First-principles data

Formula	Space group	System	Functional	Remark	Result	lab value
h-boron nitride	-	-	PET-OMat-S (machine-learned potential)	doubtful: it includes the strain energy of another functional's geometry	E_f -1.3 eV per atom	formation enthalpy = -60.7 kcal/mol (hexagonal, 298 K, combustion calorimetry)
MgCuZn2O4	P3m1	-	SevenNet-l3i5 (machine-learned potential)	-	E_f -1.5 eV per atom	-
tetragonal barium peroxide	-	under biaxial strain of +2% in the (110) plane, other dimensions fixed	PBE	-	E(ε) − E(0) 5.284 meV/atom; mean in-plane stress σ∥ (positive = tensile) 2.686 GPa	-
ordered In0.5Al0.5N	P3m1	uniaxial ε_[0001] = +3%, ε⊥ = 0	MACE-MPA-0 (machine-learned potential)	-	E(ε) − E(0) 10.39 meV/atom; applied uniaxial stress (σ > 0 for tension) 8.402 GPa	-
CrAu4	I4/m	ferromagnetic order	PBEsol	-	total magnetic moment per atom 0.8 Bohr magnetons per atom	-
α-cesium tin triiodide	-	ε_[001] = -1.6%, uniaxial	r2SCAN+SOC	-	cell volume per atom 48 Å^3/atom	unstrained CsSnI3 (Pnma): volume = 43.59 Å³/atom (300 K, diffraction)
NiCu2Hg	P4/mmm	-	PBE	-	density of states within about 0.2 eV of the Fermi energy 0.321 states/eV per atom; mean magnitude of the group velocity on the Fermi surface 5.159 10⁵ m/s	-
HfSeS	P3m1	-	HSE06@PBE	-	calculated minimum vertical band gap 2.562 eV	-
cubic boron arsenide	F-43m	-	PBEsol	-	hole effective mass (harmonic mean over directions) 0.231 m0	-
In2GaAlO6	P-6m2	biaxially strained by +2% in the (11-20) plane	PBEsol	-	strain along the (11-20) plane normal -1.848 %	-
Pb4SnSe5	I4/mmm	-	PET-OMAD-S (machine-learned potential)	-	frequency of the lowest Γ-point optical mode (negative values denote imaginary frequencies) -34.17 cm-1	-
WCo3Si8	Cmmm	-	PBEsol	-	density of states within about 0.4 eV of the Fermi energy 0.471 states/eV per atom	-
ordered Ta0.5Nb0.5P	Cm	biaxially strained by +1.6% in the (010) plane	PBEsol	-	lattice parameter along the a axis 11.96 angstrom; unit-cell edge length b 3.267 angstrom; cell length c 10.12 angstrom; calculated density 8.814 g/cm3; average nearest-neighbor distance 2.530 angstrom; distance from tantalum to the closest atom in its first coordination shell 2.525 angstrom	-
manganese(II) telluride (MnTe)	P63/mmc	applied [11-20]–[0001] shear of +6.75%	WC	-	total magnetic moment per atom 0.0 Bohr magnetons per atom	-
LiTi3O6	P-3m1	-	LDA	-	total magnetic moment per atom 0.1 Bohr magnetons per atom	-
ZnSnO2	Imma	-	SevenNet-0+D3(BJ) (machine-learned potential)	without LO-TO splitting	highest-frequency Γ mode without LO–TO splitting 501 cm-1	-